At the PBEsol level, a 2D form of ordered Hf0.5Zr0.5Se2 (-1.5% uniaxial strain along a shortest lattice vector) shows an ionization energy of 5.39 eV.

According to r2SCAN, Pt2Pd3RuSi3 (Pm) (-1.5% uniaxial strain along [100]) has a longest Si–X distance (X = first-shell neighbor) of 2.621 Å and an average lateral strain of 0.671 %.

According to PBE, α-CaAlF5 (+4.5% shear strain between [001] and [010]) has a nearest-neighbor distance averaged over all atoms of 1.873 Å, a minimum distance from Al to its nearest neighbors of 1.777 Å and a longest Al–X distance (X = first-shell neighbor) of 1.913 Å.

At the LDA level, SnMoS4 (P-6m2, No. 187) shows a formation enthalpy of -0.54 eV atom⁻¹.

At the PBE level, ordered CdS0.25Se0.25Te0.5 (Pm, No. 6) shows a lattice constant a of 7.341 Å, a b-axis lattice constant of 4.484 Å, a lattice parameter c of 7.766 Å, a ρ of 5.299 g cm⁻³, a nearest-neighbor distance averaged over all atoms of 2.676 Å and a conventional-cell β of 90.02 °.

At the PET-MAD-S 1.6 (machine-learned potential) level, WSiC2 (P6_3mc, No. 186) (-3.6% biaxial strain in the (10-10) plane, other dimensions held) shows an E_strain of 60.59 meV atom⁻¹ and a half-trace of the in-plane stress tensor (compression negative) of -25.74 GPa.

At the PBEsol level, Cd5HgSe6 (P-3m1) (at 2 GPa) shows a relative change in volume ΔV/V0 of -2.654 %.

According to PBEsol, AgInSSe (R3m) has a ρ of 6.806 g cm⁻³, a nearest-neighbor distance averaged over all atoms of 2.705 Å, a lattice constant a of 3.848 Å, a lattice parameter c of 19.05 Å and an average distance from the Ag site to its 6 nearest neighbors of 2.746 Å.

According to PBE, Sr5Zr3Si8 (C2, No. 5) has an average distance from the Sr site to its 7 nearest neighbors of 3.188 Å.

According to PET-OMAD-S (machine-learned potential), Li3Zn (Fm-3m) has a bulk modulus B0 of 25 GPa.

According to SevenNet-0 (machine-learned potential), Ba4ZrSn3O12 (Im-3m) has a softest optical mode frequency at q = 0 (negative if unstable) of 77.28 cm-1.

Measurements on unstrained CsSnCl2Br (alloy, Pm-3m) find a band gap of 2.42 eV (diffuse reflectance). According to HSE06@PBE, CsSnCl2Br perovskite (P4/mmm, No. 123) (+1% biaxial strain in the (001) plane) has a calculated Eg of 1.22 eV.

In the lab, Ba0.5Sr0.5TiO3 (alloy, Pm-3m) shows a band gap of 3.46 eV (film, optical absorption edge). At the HSE06 level, ordered Ba0.5Sr0.5TiO3 (Amm2, No. 38) (+1% biaxial strain in the (001) plane) shows a calculated Eg of 3.47 eV.

At the vdW-DF-cx level, NiGe2 (Cmce, No. 64) (+2% biaxial strain in the (001) plane, other dimensions held) (remark: doubtful) shows an E_strain of 9.288 meV atom⁻¹.

Experimentally, unstrained MnSb (NiAs type, P63/mmc) has a = 4.15, c = 5.78 Å. Experimentally, unstrained MnSb (P63/mmc) has a density of 6.9 g/cm³. At the PBE level, NiAs-type MnSb (P6_3/mmc, No. 194) (+1% biaxial strain in the (0001) plane) shows a lattice constant a of 4.134 Å, a lattice parameter c of 5.569 Å, a ρ of 7.121 g cm⁻³, a nearest-neighbor distance averaged over all atoms of 2.763 Å, a minimum distance from Mn to its nearest neighbors of 2.763 Å and a longest Mn–X distance (X = first-shell neighbor) of 2.784 Å.

At the PBEsol level, a 2D form of NbWS4 (-2% uniaxial strain in its plane, at right angles to a shortest lattice vector) shows a workfunction of 5.93 eV.

At the PBEsol level, ordered K0.5Li0.5NbO3 (R3m, No. 160) (+1.6% biaxial strain in the (0001) plane) shows an electron effective mass of 1.77 m0.

At the LAK level, TaWO4 (P-42_1m, No. 113) (-3% uniaxial strain along [100]) shows a DOS near EF (about ±0.4 eV) of 0.335 states/eV per atom.

At the PBE level, TaSiC2 (P3m1, No. 156) (+0.5% biaxial strain in the (0001) plane) shows a lattice strain Δd/d0 of the (0001) planes of -0.278 %.

According to PBE+D3, Na2Ca6BiSbO12 (R-3) (remark: doubtful: it includes the strain energy of another functional's geometry) has a formation enthalpy of -2.46 eV atom⁻¹.

At the PBE level, LaScSi2O7 (C2, No. 5) (-2% biaxial strain in the (001) plane) shows a calculated minimum direct energy gap of 4.891 eV.

In the lab, PbTiO3 (P4mm) at ambient pressure shows a volume of 12.67 Å³/atom (158 K, diffraction). At the PET-MAD-S 1.6+D3(BJ) (machine-learned potential) level, cubic PbTiO3 (Pm-3m, No. 221) (at 4 GPa) shows a volume of 11.8 Å³ per atom.

At the rSCAN level, Cu3Se2 (P4mm) shows a DOS near EF (about ±0.2 eV) of 0.517 states/eV per atom.

According to PBE, Ti4CoNi3Si4 (Pm) (-2% biaxial strain in the (001) plane) has a calculated Eg of 0.00 eV.